Calculated properties

HISS predicts that RbSmC₂O₆ (C2/c, No. 15) has a largest spin moment on one atom of 4.895 μB.
r2SCAN+rVV10 gives CsYMnBr₆(112̄0) (P312, No. 149) (3.5-Å-thick slab) a largest spin moment on one atom of 4.438 μB.
GGA-PBEsol gives Rb₂ReI₆(111) (Fm3̄m, No. 225) (13.0-Å-thick slab) (remark: not the ground state) a largest spin moment on one atom of 2.118 μB.
HSE06 hybrid DFT predicts that the (001) surface of CuZn2P2O8 (P-1) (6.1 Å film) has a largest spin moment on one atom of 0.764 μB.
r2SCAN meta-GGA gives Mg₃Sc₄Rh(110) (P4/mmm, No. 123) (6.9-Å-thick slab) (remark: doubtful) a largest spin moment on one atom of 0.288 μB.
HSE06 hybrid DFT predicts that TbSeO₃Cl(010) (Pnma, No. 62) (3.5-Å-thick slab) has a largest spin moment on one atom of 5.872 μB.
MS2 gives KOsF₆ (R3̄, No. 148) a largest spin moment on one atom of 2.208 μB.
HSE06 hybrid DFT predicts that CoVO₄(110) (Cmcm, No. 63) (13.5-Å-thick slab) has a largest spin moment on one atom of 0.697 μB.
r2SCAN+SOC predicts that DyVO₄ (I4₁/amd, No. 141) has a largest spin moment on one atom of 4.806 μB and a largest orbital moment on one atom, in size of 0.468 μB. As measured, it has an ordered moment of 9 μB (for Dy, 1.85 K).
HSE06 hybrid DFT gives MnPdTe (R3m, No. 160) a largest spin moment on one atom of 4.523 μB.
r2SCAN+D4 gives S substituting for Br in RbAgH2Br4 (I222) (1 in 16) (remark: doubtful: the result may have an error that comes from the set-up or the analysis) a largest spin moment on one atom of 0.168 μB.
HSE12s predicts that RbCrVCl₆(112̄0) (P312, No. 149) (6.2-Å-thick slab) has a largest spin moment on one atom of 3.546 μB.
HISS predicts that Hf₂VS₆ (R3̄, No. 148) (remark: doubtful: the run may have ended in a false, metastable or unconverged electronic or spin state) has a largest spin moment on one atom of 1.696 μB.
optPBE-vdW gives BaIrO₄ (C2/c, No. 15) a largest spin moment on one atom of 0.462 μB.
r2SCAN meta-GGA gives rhombohedral NdOF a largest spin moment on one atom of 2.902 μB.
r2SCAN+D3(BJ) predicts that CdVO3 (Pnma) has a largest spin moment on one atom of 0.784 μB.
SOGGA predicts that triclinic CuWO₄ (remark: not the ground state) has a largest spin moment on one atom of 0.000 μB. Experiment gives it an ordered moment of 0.67 μB (triclinic cuproscheelite, for Cu).
GGA-PBEsol gives the (110) surface of NpCl4 (I41/amd) (17.4 Å film) a largest spin moment on one atom of 3.106 μB.
r2SCAN meta-GGA predicts that VHfTaO₆(100) (P4₂nm, No. 102) (4.7-Å-thick slab) has a largest spin moment on one atom of 1.524 μB.
r2SCAN meta-GGA gives a neutral H interstitial in VF3 (Pm-3m) (32-atom cell) a largest spin moment on one atom of 1.659 μB.
HSE06 hybrid DFT gives Fe₃Pt₄Ni₂(100) (C2/m, No. 12) (15.7-Å-thick slab) (remark: doubtful: the result may have an error that comes from the set-up or the analysis) a largest spin moment on one atom of 3.650 μB.
HSE06 hybrid DFT gives Ag substituting for Co (next to 8 Fe and 4 Pt) in Fe6Co3Pt4Ni3 (Cmmm) (1 in 6) a largest spin moment on one atom of 3.497 μB.
HISS predicts that Mn substituting for Ti in TiRhAs (Pnma) (1 in 8) has a largest spin moment on one atom of 4.409 μB.
r2SCAN meta-GGA predicts that ScCrS₃ (R3̄, No. 148) has a largest spin moment on one atom of 2.870 μB.